DFT results

DFT (LDA) predicts that CsZnTlCl4 (I4mm) has an average volume per atom of 26.8 Å3/atom.
Experimentally, unstrained Mg2SiO4 (Fd-3m) has a volume of 9.36 Å³/atom (diffraction). SCAN+rVV10 predicts that γ-Mg₂SiO₄ (+3% (110) biaxial strain) has an average volume per atom of 9.7 Å3/atom.
WC gives HfTeH₂ (I4mm) a calculated electronic band gap of 0.46 eV.
TM predicts that RhKSe₂ (R-3m) has a CBM effective mass of 0.31 mₑ.
DFT-HSE06 predicts that InCu₂Rh (P4/mmm) (uniaxially strained by +2.4% along [001]) has an average volume per atom of 14.6 Å3/atom.
HISS gives AlPtHf (P6₃/mmc) a calculated electronic band gap of 0.00 eV.
rVV10 gives ScLu₃C₂F₄ (Cm) a B0 of 59 GPa.
DFT-HSE06 predicts that Al₂Zr (P6/mmm) (uniaxially strained by -3% along [1-100]) (remark: doubtful) has an E_strained − E_unstrained of 8.327 meV/atom.
As measured, unstrained VLuO4 (I41/amd) has a band gap of 3.79 eV (normal-incidence reflectance maximum). DFT-r2SCAN gives scheelite-type VLuO₄ (I4₁/a) (+0.5% (110) biaxial strain) a calculated electronic band gap of 2.92 eV.
DFT-PBEsol gives Pt₂NaS₃ (R-3m) an elastic Debye temperature θD of 190.7 K.
DFT-PBEsol gives BiZnO₂I (I4mm) a static dielectric constant ε0 of 29.6.
DFT-PBEsol gives Pt₇PdSi₄ (I-42m) a formation energy per atom of -0.75 eV per atom.